First-principles data

crystal  space group  case  experiment  functional  remark  result
Al2CuSe4  #111  -  -  mBEEF  -  N(E) within ~0.2 eV of EF 0.624 states/eV per atom
Ti3N2O3  #63  -  -  r2SCAN meta-GGA  -  length of lattice vector a 3.814 angstrom; unit-cell parameter b 9.748 angstrom; cell length c 9.832 angstrom; volumetric mass density 3.990 g/cm³; mean nearest-neighbour (NN) spacing 1.956 angstrom
CdSiN2  #122  -  -  HSE06 hybrid DFT  -  atomic volume 12 Å^3/atom
Au2ZrHf  #47  -  -  r2SCAN meta-GGA  -  enthalpy of formation -0.5 eV atom⁻¹
MgCaSrTeO6  #8  -  -  GGA-PBEsol  -  conduction-band effective mass 0.49 m_e
Ga2AlAg3O6  #12  constrained to the Na3AlGa2O6 lattice  -  GGA-PBEsol  -  mean nearest-neighbour (NN) spacing 2.040 angstrom; avg. NN distance at the Ag site (6 neighbors) 2.411 angstrom
Cd4ZnS2Te3  #160  -  -  GGA-PBEsol  -  enthalpy of formation -0.4 eV atom⁻¹
Al5P4Sb  R3m  -  -  GGA-PBEsol  -  lowest Γ-point phonon frequency excluding acoustic modes (imaginary reported as negative) 47.46 cm-1; lattice thermal conductivity at 300 K, averaged over x, y and z 25.65 W/m·K; phonon thermal conductivity κph in the plane normal to c at 300 K 34.02 W/m·K; isotopically pure lattice thermal conductivity κ_pure at 300 K, averaged over x, y and z 25.81 W/m·K
Zn4MgSe5  #119  -  -  r2SCAN meta-GGA  -  hole effective mass (harmonic mean over directions) 0.346 m_e
Au5Sr  #216  -  Au5Sr (P6/mmm): volume = 21.10 Å³/atom (diffraction)  vdW-DF3-opt1  -  atomic volume 20 Å^3/atom
AuInSn  P42/mmc  -  -  HSE06 hybrid DFT  -  theoretical E_gap 0.0 eV
PdPbCl6  R-3m  -  -  r2SCAN meta-GGA  -  conduction-band effective mass 0.38 m_e
Ag2RbKSe2  #99  -  -  r2SCAN+rVV10  -  theoretical E_gap 0.9 eV
NiFe2Mn  #139  -  -  HSE12s  doubtful: the run may have ended in a false, metastable or unconverged electronic or spin state  N(E) within ~0.2 eV of EF 0.484 states/eV per atom; spin polarisation near the Fermi level -51.97 %
SnIn2ZnSr  #107  -  -  GGA-PBEsol  -  N(E) within ~0.2 eV of EF 0.273 states/eV per atom; isotropically averaged Drude plasma energy 3.782 eV; ħω_p,ab 4.219 eV; intraband plasma frequency ωp (E ∥ c) 2.705 eV
Sc4GaN5  #87  -  -  DFT-LDA  -  theoretical E_gap 0.5 eV
Al3Pt2Pd  #123  -  -  HSE06 hybrid DFT  -  N(E) within ~0.2 eV of EF 0.261 states/eV per atom
BiMgO3  #148  -2% (10-10) biaxial strain  -  HSE06 hybrid DFT  -  atomic volume 13 Å^3/atom
Sn6Se5Te  #12  -  -  PET-OMAD-S (machine-learned potential)  -  atomic volume 27 Å^3/atom
NiCo2FeN  #123  -  -  rVV10  -  magnetic moment per atom 1.2 μB per atom
NiHf5  #123  constrained to the Hf5Pd lattice  -  r2SCAN meta-GGA  -  mean nearest-neighbour (NN) spacing 2.974 angstrom; avg. NN distance at the Ni site (12 neighbors) 2.916 angstrom
RbCsHCl  #160  +1.6% equibiaxial strain in (0001), other strain components zero  -  GW (G₀W₀@PBE)  -  theoretical Eg^dir 5.696 eV
Cu2AgPt  #10  -  -  EAM (force field)  -  atomic volume 14 Å^3/atom
MgZr3  #47  -  -  HSE06 hybrid DFT  -  enthalpy of formation 0.1 eV atom⁻¹